compound; symmetry; case; method; remark; result; expt.
Cs2KRbCa4Bi4; #107; -; PBEsol; -; formation energy -0.74 eV per atom; -
Sr2MnS2F2; #115; iron replacing manganese, 1 in 4; r2SCANh; doubtful; calculated widest gap near the Fermi level 2.039 eV; -
hexagonal pentatitanium trisilicide; -; ruthenium replacing silicon, 1 in 12; r2SCAN; -; density of states within about 0.4 eV of the Fermi level 0.736 states/eV per atom; -
Bi2P2TeS; Pmn21; -; BEEF-vdW; doubtful: it includes the strain energy of another functional's geometry; formation energy 0.03 eV per atom; -
CaPdPtGe2(100) surface; #129; 4.3 Å film; HSE06; -; work function 3.84 eV; -
K2Ag2GeSe4; Fddd; (001) surface, 10.7 Å film; rSCAN; -; ionization energy 5.05 eV; -
GaSiO3(10-10) surface; #162; 8.1 Å film; r2SCAN; -; calculated band gap 3.76 eV; -
YRuO4; #14; -; r2SCAN; -; shortest distance between two atoms 1.878 Å; -
CaScCu2Ge2; #164; neutral scandium-site vacancy, 24-atom cell; r2SCAN; -; density of states within about 0.4 eV of the Fermi level 0.339 states/eV per atom; -
Sr2TaNbO6; P4/mmm; neutral O vacancy (next to 1 Nb and 1 Ta), 30-atom cell, from the pure elements; OFR2; doubtful: it includes the strain energy of another functional's geometry; formation energy 6.16 eV; -
Rh2MoO6(001) surface; #136; 4.5 Å film; PET-OMat-S (machine-learned potential); -; surface energy 1.89 J/m²; -
CoPt6Ni5; P4/mmm; neutral Pt-on-Ni antisite (site 2 of 3), 48-atom cell; r2SCAN; -; "density of states within about 0.4 eV of the Fermi level 0.956 states/eV per atom; spin polarisation near the Fermi level -57.88 %; net spin moment of the cell 35.27 μB; largest spin moment on one atom 2.212 μB"; -
Co2Ni3Si10; I4/mmm; Sb substituting for Si (site 3 of 3), 10% Sb; HSE06; -; density of states within about 0.4 eV of the Fermi level 0.234 states/eV per atom; -
Sc2CoGa; #225; neutral cobalt-site vacancy, 32-atom cell; HSE06; not the ground state; "density of states within about 0.4 eV of the Fermi level 0.370 states/eV per atom; spin polarisation near the Fermi level 4.54 %; net spin moment of the cell 9.058 μB; largest spin moment on one atom 1.901 μB"; -
ZrNb3V8; #156; neutral niobium-site vacancy (next to 4 Nb and 12 V), 36-atom cell; PBEsol; -; density of states within about 0.4 eV of the Fermi level 1.278 states/eV per atom; -
magnesium telluride (MgTe); #225; -; PET-OMat-S (machine-learned potential); -; volume 26.6 Å³ per atom; MgTe (P63mc): volume = 32.42 Å³/atom (diffraction)
Ti8N3O2; C2/m; -; LDA; doubtful: it includes the strain energy of another functional's geometry; formation energy -2.15 eV per atom; -
FeIr2Rh; I4/mmm; (100) surface, 3.8 Å film; r2SCAN; -; work function 5.08 eV; -
HfAgZn; -; thin (10-10)-oriented layer, about 13 Å thick (on the ordered crystal's own axes), with Au for the outermost Ag; r2SCAN; -; work function 4.19 eV; -
Ru2PtNiAl4(110) surface; #123; 8.5 Å film; r2SCAN+rVV10; -; work function 4.96 eV; -
Ca3La3Pd4; #5; lithium replacing palladium (site 1 of 3), 1 in 12; PBEsol; -; substitution energy 1.79 eV; -
Ca2Mg3Y; #123; -; r2SCAN+D3(BJ); -; formation energy -0.09 eV per atom; -
ScHfIrCo; F-43m; (110) surface, 9.0 Å film; HSE06; -; "density of states within about 0.2 eV of the Fermi level 0.451 states/eV per atom; spin polarisation near the Fermi level 3.57 %; largest spin moment on one atom 1.750 μB"; -
YPd2Sn; Fm-3m; (110) surface, 7.1 Å film; r2SCAN; -; "mean distance to the nearest neighbour 2.820 Å; distance between the film's outermost nuclei 4.959 Å; shortest distance between two atoms 2.758 Å"; -